Simulation summary

r2SCAN predicts that ZrRh2Au (P4/mmm) (remark: the magnetic order is undecided) has a largest atomic moment of 0.20 μB, a magnetisation of 0.07 T, a size of the spin polarisation at Fermi level of 32 % and a lead of parallel spins over the best other order of 2 meV per magnetic atom.
r2SCAN predicts that Mn3Co4Ge (#166) has a largest atomic moment of 3.12 μB, a magnetisation of 1.65 T, a size of the spin polarisation at Fermi level of 96 % and a lead of parallel spins over the best other order of 13 meV per magnetic atom.
r2SCAN+rVV10 predicts that Dy3TlS (Pnma) (remark: 4f moments left out; the magnetic order is undecided) has a largest atomic moment of 0.08 μB, a magnetisation of 0.07 T and a size of the spin polarisation at Fermi level of 11 %.
r2SCAN predicts that G-phase Ti6Co7Al16 has a largest atomic moment of 0.32 μB, a magnetisation of 0.11 T and a size of the spin polarisation at Fermi level of 51 %.
Experiment gives Ni2FeGa (orthorhombic martensite) a saturation moment per atom of 0.792 μB (5 K). r2SCAN predicts that austenitic Ni2FeGa has a largest atomic moment of 3.09 μB, a magnetisation of 0.94 T, a size of the spin polarisation at Fermi level of 61 % and a lead of parallel spins over the best other order of 49 meV per magnetic atom.
r2SCAN+rVV10 gives VS2 (#187) (remark: the magnetic order is undecided) a largest atomic moment of 0.92 μB, a magnetisation of 0.00 T and a lead of parallel spins over the best other order of -1 meV per magnetic atom.
r2SCAN+U predicts that Mo2O3 (#167) has a largest atomic moment of 1.70 μB, a magnetisation of 0.00 T and a lead of parallel spins over the best other order of -203 meV per magnetic atom.
r2SCAN gives Co3GaGe2 (#191) a largest atomic moment of 0.92 μB, a magnetisation of 0.00 T, a size of the spin polarisation at Fermi level of 0.00 % and a lead of parallel spins over the best other order of -18 meV per magnetic atom.
r2SCAN gives quaternary Heusler VFeCoAl (F-43m) a largest atomic moment of 1.51 μB, a magnetisation of 0.00 T and a size of the spin polarisation at Fermi level of 0.00 %.
In experiments on Co2TiGe (Fm-3m), the net moment is 0.497 μB/atom (roughly, at 2 K, by SQUID magnetometry, on a polycrystal). r2SCAN gives Co2TiGe (#216) a largest atomic moment of 1.70 μB, a magnetisation of 0.00 T, a size of the spin polarisation at Fermi level of 0.00 % and a lead of parallel spins over the best other order of -25 meV per magnetic atom.
r2SCAN predicts that LaMnSbO6 (#33) has a largest atomic moment of 2.46 μB, a magnetisation of 0.00 T and a lead of parallel spins over the best other order of -2 meV per magnetic atom.
r2SCAN+U+rVV10 gives LaMoO3 (#62) a largest atomic moment of 1.65 μB, a magnetisation of 0.00 T and a lead of parallel spins over the best other order of -96 meV per magnetic atom.
r2SCAN predicts that CaMgNi4 (#216) has a largest atomic moment of 0.39 μB, a magnetisation of 0.19 T, a size of the spin polarisation at Fermi level of 46 % and a lead of parallel spins over the best other order of 9 meV per magnetic atom.
r2SCAN+rVV10 predicts that Ac3Al2Sn2 (#71) has a largest atomic moment of 0.16 μB, a magnetisation of 0.00 T, a size of the spin polarisation at Fermi level of 0.00 % and a lead of parallel spins over the best other order of -6 meV per magnetic atom.
r2SCAN+U gives Ni11V6O26 (#2) (remark: the magnetic order is undecided) a largest atomic moment of 1.69 μB, a magnetisation of 0.05 T and a lead of parallel spins over the best other order of -11 meV per magnetic atom.
r2SCAN+U predicts that LiWP2O7 (#5) has a largest atomic moment of 1.51 μB, a magnetisation of 0.00 T and a lead of parallel spins over the best other order of -2 meV per magnetic atom.
r2SCAN predicts that Fe5Co3 (Im-3m) has a largest atomic moment of 2.96 μB, a magnetisation of 2.43 T, a size of the spin polarisation at Fermi level of 9 % and a lead of parallel spins over the best other order of 219 meV per magnetic atom.
r2SCAN+rVV10 gives Ta3VSe6 (#182) (remark: the magnetic order is undecided) a largest atomic moment of 1.96 μB, a magnetisation of 0.00 T, a size of the spin polarisation at Fermi level of 0.00 % and a lead of parallel spins over the best other order of -2 meV per magnetic atom.
r2SCAN+U gives Ba4Y2Fe2O11 (#26) a largest atomic moment of 3.23 μB, a magnetisation of 0.00 T and a lead of parallel spins over the best other order of -2 meV per magnetic atom.
In the lab, MnPd (CuAuI type, P4/mmm) shows an ordered moment of 4.4 μB (for Mn, 298 K, neutron diffraction). r2SCAN predicts that L10 MnPd (P4/mmm) has a largest atomic moment of 4.13 μB, a magnetisation of 0.00 T, a size of the spin polarisation at Fermi level of 0.00 % and a lead of parallel spins over the best other order of -160 meV per magnetic atom.
r2SCAN gives Y7Ni2Te2 (#44) (remark: the magnetic order is undecided) a largest atomic moment of 0.06 μB, a magnetisation of 0.04 T, a size of the spin polarisation at Fermi level of 18 % and a lead of parallel spins over the best other order of 3 meV per magnetic atom.
r2SCAN+U gives Bi3FeO7 (#4) a largest atomic moment of 3.90 μB, a magnetisation of 0.00 T and a lead of parallel spins over the best other order of -35 meV per magnetic atom.
r2SCAN gives MnPt7 (#225) a largest atomic moment of 4.20 μB, a magnetisation of 0.00 T, a size of the spin polarisation at Fermi level of 0.00 % and a lead of parallel spins over the best other order of -46 meV per magnetic atom.
r2SCAN gives La4Sn2Sb (#122) (remark: the magnetic order is undecided) a largest atomic moment of 0.08 μB, a magnetisation of 0.04 T, a size of the spin polarisation at Fermi level of 29 % and a lead of parallel spins over the best other order of 1 meV per magnetic atom.
r2SCAN gives Cd2MnTe3 (Imm2) a largest atomic moment of 4.38 μB, a magnetisation of 0.00 T and a lead of parallel spins over the best other order of -27 meV per magnetic atom.
r2SCAN predicts that Zr2Co2Pb (#65) has a largest atomic moment of 1.25 μB, a magnetisation of 0.00 T, a size of the spin polarisation at Fermi level of 0.00 % and a lead of parallel spins over the best other order of -13 meV per magnetic atom.
Experimentally, Na3Co2SbO6 (C2/m) has an ordered moment of 1.79 μB (for Co, 1.5 K, neutron powder diffraction). r2SCAN+U predicts that honeycomb layered Na3Co2SbO6 (remark: the magnetic order is undecided) has a largest atomic moment of 2.62 μB, a magnetisation of 0.53 T and a lead of parallel spins over the best other order of 0.0 meV per magnetic atom.
r2SCAN+U predicts that Li2NiF4 (#74) has a largest atomic moment of 1.74 μB, a magnetisation of 0.00 T and a lead of parallel spins over the best other order of -1 meV per magnetic atom.
r2SCAN predicts that Ni2Pa3B2N3 (#139) (remark: the magnetic order is undecided) has a largest atomic moment of 0.35 μB, a magnetisation of 0.06 T, a size of the spin polarisation at Fermi level of 29 % and a lead of parallel spins over the best other order of 0.0 meV per magnetic atom.
r2SCAN+U+rVV10 gives Li3Mn2Cl8 (#12) a largest atomic moment of 4.14 μB, a magnetisation of 0.40 T, a size of the spin polarisation at Fermi level of 100 % and a lead of parallel spins over the best other order of 11 meV per magnetic atom.
r2SCAN+U predicts that LiSrWF8 (#82) (remark: the magnetic order is undecided) has a largest atomic moment of 0.50 μB, a magnetisation of 0.08 T and a lead of parallel spins over the best other order of 0.0 meV per magnetic atom.
r2SCAN gives Co2ZrO6 (#162) a largest atomic moment of 0.59 μB, a magnetisation of 0.26 T, a size of the spin polarisation at Fermi level of 100 % and a lead of parallel spins over the best other order of 13 meV per magnetic atom.